Calculations on Mn₅Ni₈Sn₃ (space group R3̄m, rhombohedral) with PBE yield a lattice constant a of 4.225 Å and a lattice constant c of 41.81 Å.
Calculations on CaCd₂Zn₃O₆ (space group P3m1, trigonal) with PET-OMat-S (machine-learned potential) yield an elastic constant C11 of 132.4 GPa, an elastic constant C12 of 75.08 GPa, an elastic constant C13 of 75.45 GPa, an elastic constant C33 of 167.2 GPa and an elastic constant C44 of -32.42 GPa.
Calculations on a 2D sheet of ordered W₀.₅Mo₀.₅S₂ (uniaxial strain ε_yy = +1%, y in-plane and ⊥ shortest lattice vector) with LDA yield an ionization potential of 6.08 eV.
With MACE-MPA-0 (machine-learned potential), we obtain for Gd2CuO4 (space group I4/mmm) (-1% uniaxial strain along [110]) a volume of 13.0 Å³/atom. In the lab, unstrained Gd2CuO4 (I4/mmm) shows a volume of 12.75 Å³/atom (diffraction).